DFT results

Within r2SCAN meta-GGA, TiGe$_2$O$_6$ (No. 15) is found to have a volume of 12.9 Å³ per atom.

Within r2SCAN meta-GGA, BaBeSiO$_2$F$_4$ (No. 4) is found to have a volume of 14.2 Å³ per atom.

Within r2SCAN+rVV10, Ba$_3$Ge$_4$Te (No. 62) is found to have a volume of 34.4 Å³ per atom.

HfZr$_2$Ni$_2$ (No. 58) was studied in r2SCAN meta-GGA, where its volume equals 17.9 Å³ per atom.

Ni7Ti9O24 (R3) was studied in r2SCAN meta-GGA, where its volume equals 10.2 Å³ per atom.

In the lab, Ag2PO3F (C2/c) shows a volume of 13.63 Å³/atom (293 K, diffraction). Ag2PO3F (C2/c) was studied in r2SCAN meta-GGA, where its volume equals 13.4 Å³ per atom.

Within DFT-LDA, BaGeC (No. 63) is found to have a volume of 23.2 Å³ per atom.

Within r2SCAN+rVV10, Ti$_2$Cd$_2$B$_3$ (No. 166) is found to have a volume of 12.4 Å³ per atom.

PaV2Si2C (I4/mmm) was studied in r2SCAN meta-GGA, where its volume equals 16.0 Å³ per atom.

Within r2SCAN+rVV10, ordered Sn$_{0.1}$Si$_{0.9}$ (No. 13) is found to have a volume of 21.3 Å³ per atom.

Within GGA-PBEsol, Ac$_{12}$Mg$_8$Ir$_5$ (No. 216) is found to have a volume of 30.2 Å³ per atom.

Within r2SCAN+rVV10, La4Ge3 (I-43d) is found to have a volume of 29.2 Å³ per atom.

Cd$_5$Sn$_3$Ge$_2$N$_{10}$ (No. 33) was studied in r2SCAN meta-GGA, where its volume equals 14.6 Å³ per atom.

Hg$_2$InGa$_2$AlS$_8$ (No. 12) was studied in HSE06+D3, where its volume equals 20.0 Å³ per atom.

Na$_2$PtCuAl$_4$Ge$_2$ (No. 99) was studied in r2SCAN meta-GGA, where its volume equals 18.3 Å³ per atom.

Within GGA-PBEsol, Pd5CuSn2 (Pbam) is found to have a volume of 15.4 Å³ per atom.